Simulation summary

Compound  Symmetry  Case  Method  Remark  Result  measured
monoclinic SnGeO₄  P2₁/c  (001) surface plane, 7.4 Å film  PBEsol  -  calculated band gap 0.93 eV  -
monoclinic La₂Y₂N₃F₃  Pm  -  PBEsol  -  energy of formation -2.57 eV/atom  -
rhombohedral indium gallium aluminum arsenide InGa₂AlAs₄  R3m  zinc dopant on a gallium site (Zn_Ga) (site 1 of 4), 1 in 12  PET-OMat-S+D3(BJ) (machine-learned potential)  -  substitution energy 0.56 eV  -
InGaSSe  R3m  sheet, 2 layers  PBE+D3(BJ)  -  mean distance to the nearest neighbour 2.508 Å; height between the outermost atoms 13.04 Å; mean spacing of the layers 8.025 Å  -
trigonal Ce₂S₂Te  P3̄m1  -  PBE  -  largest spin moment on one atom 0.950 μB  -
rhombohedral boron nitride  -  freestanding sheet, 2 layers  HSE06  doubtful  electron affinity 0.97 eV  BN (cubic, F-43m): electron affinity = -0.3 eV
rhombohedral arsenic  -  -  r²SCAN+D3(BJ)  -  lattice constant a 3.759 Å; lattice constant c 10.56 Å; density 5.778 g/cm³; mean distance to the nearest neighbour 2.516 Å; mean distance from As to its 3 nearest neighbours 2.516 Å  a = 3.76, c = 10.548 Å (trigonal), density = 5720 kg/m³ (gray, rhombohedral, 293 K)
trigonal TiSi₃C₄  P3m1  -  HSE06  -  calculated band gap 1.70 eV  -
trigonal InGaAsSb  P3m1  neutral arsenic monovacancy (V_As) (next to 1 Ga and 3 In), 32-atom cell  SCAN  doubtful: the moment doesn't fit the electron count, so bands are partly filled on this k-mesh  calculated gap between filled and empty levels 0.000 eV  -
MgCu2-type SrAl₂  -  neutral strontium monovacancy (V_Sr), 24-atom cell, Al-rich  BLYP  doubtful: it includes the strain energy of another functional's geometry  defect formation energy 0.08 eV  -
rhombohedral scandium aluminate  R3c  -  MACE-MPA-0+D3(BJ) (machine-learned potential)  -  volume 9.8 Å³/atom  ScAlO3 (Pnma): volume = 9.30 Å³/atom (283 K, diffraction)
rhombohedral GST124  R3̄m  neutral antimony monovacancy (V_Sb), 28-atom cell, from the pure elements  LDA  doubtful: it includes the strain energy of another functional's geometry  defect formation energy 0.95 eV  -
rhombohedral B₂NP  R3m  (112̄0) surface plane, 8.7 Å film  PBE  -  surface energy 0.39 J/m2  -
RuCuAl4  I422  (100) surface, 11.9 Å film  PBEsol  -  density of states within about 0.2 eV of the Fermi level 0.515 states/eV per atom  -
L10 NiFe  P4/mmm  (110) surface, 5.3 Å film  PBEsol  doubtful: it includes the strain energy of another functional's geometry  surface energy 3.00 J/m2  -
PbSbAsO6  P312  (11-20) surface, 7.8 Å film  vdW-DF  doubtful: it includes the strain energy of another functional's geometry  surface energy 0.86 J/m2  -
trigonal Ti₄Al₂CN  P3̄m1  (101̄0) surface plane, 5.3 Å film  PBEsol  -  work function 3.87 eV  -
rhombohedral InAlPSb  R3m  -  PBE  -  density of states within about 0.2 eV of the Fermi level 0.076 states/eV per atom  -
B2 cobalt aluminide  -  (110) surface plane, 6.0 Å film  PBEsol  -  mean distance to the nearest neighbour 2.421 Å; distance between the film's outermost nuclei 4.172 Å; shortest distance between two atoms 2.388 Å  -
monoclinic gallium aluminum arsenide Ga₄Al₃As₇  Cm  germanium dopant on an aluminum site (Ge_Al) (site 2 of 3), 1 in 6  r2SCAN  -  calculated widest gap near the Fermi level 0.984 eV; calculated gap between filled and empty levels 0.000 eV  -
tetragonal Zn₈SeS₃Te₄  I4̄m2  -  PBEsol  -  mean electron mass 0.11 m_e  -
bismuth selenide Bi₃Se₄  -  chlorine dopant on a selenium site (Cl_Se) (6-fold site) in a sheet, 1 in 16  PBE  -  height between the outermost atoms 10.45 Å; mean distance from the doped site to its 6 nearest neighbours 3.155 Å; change in area per atom -1.788 %  -
orthorhombic barium copper oxide Ba₂CuO₃  Immm  (001) surface plane, 6.5 Å film  PBEsol  -  surface energy 0.45 J/m2  -
monoclinic lanthanum yttrium niobium oxide LaYNb₂O₈  C2  -  PBEsol  -  mean electron mass 1.25 m_e  -
ferroelectric lithium tantalate  R3c  (112̄0) surface plane, 10.3 Å film  PBEsol  -  ionization energy 6.84 eV  -
tetragonal Ca₃H₂I₄  I4/mmm  (100) surface plane, 8.9 Å film  r2SCAN  -  surface energy 0.15 J/m2  -
monoclinic HfZrSe₃Te  Pm  niobium dopant on a zirconium site (Nb_Zr), 1 in 4  PBE+D3(BJ)  -  substitution energy 1.95 eV  -
α-titanium trichloride  R3̄  freestanding sheet, 1 layer  PBE+D3(BJ)  -  cleavage energy 0.23 J/m2  -
monoclinic cadmium gold phosphide CdAuP₃  C2/m  -  SevenNet-l3i5 (machine-learned potential)  -  shear modulus (Hill average) 13.44 GPa; Young's modulus (Hill average) 37.61 GPa; highest zone-centre vibration of the computed cell 344.0 cm⁻¹; Poisson's ratio (Hill average) 0.400; longitudinal speed of sound in a polycrystal 3.523 km/s; transverse speed of sound in a polycrystal 1.439 km/s  -
Fe3Pt  -  (111) film, about 9 Å thick, with Ni for the outermost Fe  PBE  -  mean distance to the nearest neighbour 2.525 Å; height between the outermost atoms 6.397 Å; distance from a replaced site to the nearest atom of the rest of the film 2.500 Å  -
orthorhombic silver copper sulfide  Cmcm  -  PBE  -  volume 18.9 Å³/atom  volume = 18.00 Å³/atom (diffraction)
rutile titanium dioxide  P4₂/mnm  -  PBE  -  calculated smallest direct gap 1.830 eV  smallest direct gap = 3.2 eV (rutile)